Calculated properties

Crystal, Space group, Case, Theory, Remark, Volume per atom [Å³ per atom], experimental value
NiCuAl intermetallic, Cmcm, -, PET-OMat-S (machine-learned potential), doubtful: it relaxed to a cell whose proportions differ from the given one's by over 8%, 12.0, -
zirconia, C2/m, -, rigid-ion Morse (force field), -, 14.8, ZrO2 (P21/c): volume 11.72 Å³/atom (diffraction)
Br4 Cs1 O1 V1, C2, -, N12-SX, -, 33.0, -
alpha-diplatinum silicide, -, -, MS1, -, 15.2, volume 15.49 Å³/atom (diffraction)
Au1 Cu1 Ga1 In1 Te4, I-4, -, PBE0, -, 30.2, -
W₅Ti₃ intermetallic, Pm, -, r2SCAN, -, 16.2, -
Al6 As1 P5, P3m1, 0.5 GPa, BEEF-vdW, -, 21.2, -
calcium silver gold antimonide (Ca₄Ag₃AuSb₄), Imm2, -, mBEEF, -, 26.0, -
tantalum hemicarbide, P-31m, -, r2SCAN, -, 13.8, "Ta2C (P-3m1): volume 13.77 Å³/atom (293 K, diffraction)"
yttrium zirconium indium nitride (Y₂ZrInN), P4/mmm, -, TM, -, 20.6, -
B2 Ga1 P3, Imm2, -, LDA, -, 13.7, -
magnesium cadmium hafnium oxide (Mg₅CdHfO₈), Immm, -, MACE-MPA-0 (machine-learned potential), -, 11.4, -
magnesium cadmium mercury sulfide (MgCd₃Hg₂S₆), P3m1, under uniaxial strain of -0.8% in the [11-20] direction, r2SCAN, -, 25.1, -
CsRbLi2S2, P4mm, -, r2SCAN+D3(BJ)-ATM, -, 24.3, -
Ga2PSb, R3m, -2.4% uniaxial strain along [0001], BEEF-vdW, -, 25.3, -
TaNbCo₆ intermetallic, P4/mmm, -, MACE-MPA-0 (machine-learned potential), -, 12.2, -
Cd3 Mg1 Se1 Te3, Amm2, -, PET-OMat-S (machine-learned potential), -, 34.2, -
CrVO4-type indium vanadate, -, under uniaxial strain of -0.8% in the [100] direction, r2SCAN, -, 13.5, unstrained InVO4 (Cmcm): volume 13.53 Å³/atom (diffraction)
silver copper aluminum oxide (AgCuAl₂O₄), P-6m2, under biaxial strain of -0.5% in the (0001) plane, PBEsol, -, 10.4, -
TiNbMoCu intermetallic, F-43m, under biaxial strain of +0.5% in the (001) plane, r2SCAN, -, 15.6, -
CrCl3, R-3c, -, MACE-MPA-0 (machine-learned potential), -, 20.8, CrCl3 (P3212): volume 22.60 Å³/atom (diffraction)
gallium vanadate, I-4, -, PBEsol, -, 20.4, -
magnesium niobium oxide (MgNb₂O₅), Cmcm, -, r2SCAN, -, 14.1, -
epsilon-Cu₃Sn, Pmmn, under biaxial strain of -3.6% in the (010) plane, HSE06, -, 14.2, unstrained Cu3Sn (Pmmn): volume 14.05 Å³/atom (diffraction)
C1 Si3, Cm, -, HSE06, -, 14.5, -
Lu₄Au₃Li intermetallic, P4/mmm, -, r2SCAN, -, 22.0, -
Na4AuBr2Cl, P2/m, -, r2SCAN, -, 25.4, -
WC-type niobium nitride, -, under uniaxial strain of -1% in the [11-20] direction, PBEsol, -, 10.6, unstrained NbN (P-6m2): volume 10.44 Å³/atom (diffraction)
Sr2ZrTiO6, C2/m, -0.8% biaxial strain in the (001) plane, r2SCAN+D3(BJ)-ATM, -, 12.7, -
SrAgZn₂In intermetallic, Imm2, -, HSE06, -, 23.5, -
In4 S2 Se3, C2/m, -, HSE06, -, 24.8, -
Mg₆IrRh₂Cu₃ intermetallic, C2/m, 12 GPa, PBEsol, -, 13.4, -